Simulation summary

With r2SCAN+rVV10, we obtain for K2CaMgBi2 in No. 26 a ΔE_f of -0.72 eV per atom.
Calculations on PuH3 in No. 139 with DFT (r2SCAN) yield a ΔE_f of -0.55 eV per atom. In the lab, PuH3 (phase not stated) shows a formation enthalpy of -33 kcal/mol (298 K).
With DFT (r2SCAN), we obtain for Lu5Nb3Ir6B4 in Pmmm a ΔE_f of -0.87 eV per atom.
Calculations on K3AlF6 in I4/m with hybrid DFT (HSE06) yield a ΔE_f of -3.29 eV per atom. In the lab, K3AlF6 (I41/a) shows a formation enthalpy of -3330 kJ/mol, or -3.45 eV/atom (298 K, thermochemical tables).
Calculations on BaIr2B2 in No. 139 with DFT (PBE) yield a ΔE_f of -0.51 eV per atom.
Calculations on Er2RhPtH in No. 123 with DFT (r2SCAN) yield a ΔE_f of -1.02 eV per atom.
Calculations on Tl2ZnNiF6 in No. 123 with r2SCAN+U yield a ΔE_f of -2.27 eV per atom.
With DFT (r2SCAN), we obtain for ScTiVH7 in No. 63 a ΔE_f of -0.44 eV per atom.
With r2SCAN+rVV10, we obtain for Na2Ni2Pd3S6 in No. 71 a ΔE_f of -0.65 eV per atom.
Calculations on γ-Fe2SiO4 with hybrid DFT (HSE06) yield a ΔE_f of -2.15 eV per atom. Measurements on it find a formation enthalpy of -351.9 kcal/mol (spinel).
With r2SCANh, we obtain for Na5LiO2S in No. 123 a ΔE_f of -1.38 eV per atom.
Calculations on YbMg in No. 221 (no spin) with DFT (PBE) yield a ΔE_f of -0.08 eV per atom.